compound; symmetry; system; theory; remark; result; expt.
orthorhombic Nb₇C₂N₅; #71; Immm ordered phase, 29% dissimilar pairs; MACE-MPA-0 (machine-learned potential); -; energy measured from that of the Immm ordering with an unlike-pair fraction of 48% 2.664 meV/atom; -
tetragonal intermetallic Zr₅NiZn₄; #123; (001) plane strained biaxially by +1.6%; DFT (r2SCAN); -; average volume per atom 18 Å^3/atom; -
triclinic InSeO₃H; #2; -; DFT (PBEsol); -; heat of formation -0.8 eV per atom; -
hcp Cu; #194; -; r2SCAN-L; -; "near-Fermi-level density of states (DOS, window half-width ≈ 0.2 eV) 0.327 states/eV per atom; mean carrier speed at the Fermi energy 9.996 10⁵ m/s"; -
monoclinic C₁₀H₄N₄S₄; #14; at p = 4 GPa; HSE06+D3; -; "a-axis length 5.475 Å; b 5.621 Å; cell length c 16.07 Å; mass density 2.110 g cm⁻³; avg. NN distance rNN 1.300 Å; shortest C–neighbor distance in the first coordination shell 1.076 Å"; C10H4N4S4 (P21/c): a = 5.814, b = 5.81, c = 17.366 Å (single crystal, 291 K, single-crystal X-ray diffraction, on the paper's own axes)
rhombohedral LiBi₂NbO₆ (lithium bismuth niobium oxide); #146; R3 ordered phase, 67% dissimilar pairs; DFT (PBEsol); doubtful: a label or description may not fit the structure that was computed; average volume per atom 14 Å^3/atom; -
Cd2SeTe; P3m1; +3% biaxial strain in the (11-20) plane; DFT (PBEsol); -; "E(ε) − E(0) 11.08 meV/atom; mean in-plane stress (negative in compression) 1.981 GPa"; -
thortveitite-type In2Ge2O7; C2/m; -; hybrid DFT (HSE06); -; theoretical smallest direct gap 3.901 eV; band gap 4.43 eV
full-Heusler MnCo₂Ge; -; (111) plane strained biaxially by +1%; HISS; -; "near-Fermi-level density of states (DOS, window half-width ≈ 0.2 eV) 0.348 states/eV per atom; spin polarization P close to the Fermi level -48.27 %; maximum site-projected spin moment 4.231 Bohr magnetons"; unstrained MnCo2Ge (Fm-3m): ordered moment 3.61 μB (for Mn, spin moment, neutron scattering)
orthorhombic intermetallic Mo₃Pt₃Co₂; #25; under +4.5% shear between [001] and [100]; MACE-MPA-0 (machine-learned potential); -; "E(ε) − E(0) 8.986 meV/atom; shearing stress 4.411 GPa"; -
rhombohedral VSi₃C₄; #160; lattice fixed to that of NbSi₃C₄; DFT (r2SCAN); -; "avg. NN distance rNN 1.928 Å; mean distance between the vanadium site and the 4 closest atoms 2.006 Å"; -
tetragonal SrTa₂O₆ (strontium tantalum oxide); #123; -; r2SCANh; -; "theoretical smallest direct gap 4.041 eV; 50th-percentile optical transition energy 8.644 eV"; SrTa2O6 (orthorhombic, Pnma): band gap 4.4 eV
orthorhombic intermetallic Pt₅Cu₂Al₇; #65; -; DFT (r2SCAN); -; "a-axis length 4.112 Å; b 28.80 Å; cell length c 3.307 Å; mass density 10.95 g cm⁻³; avg. NN distance rNN 2.617 Å; shortest Cu–neighbor distance in the first coordination shell 2.603 Å"; -
hexagonal Zr₂S (zirconium sulfide); #194; -; HSE12s; -; near-Fermi-level density of states (DOS, window half-width ≈ 0.2 eV) 0.328 states/eV per atom; -
orthorhombic Cu₃AsS₄; #26; -; DFT (r2SCAN); -; heat of formation -0.2 eV per atom; Cu3AsS4 (enargite, Pmn21): formation enthalpy -179 kJ/mol (298.15 K)
FeTaNbO6; Cm; spins up-up-down; DFT (PBEsol); -; avg. NN distance rNN 1.875 Å; -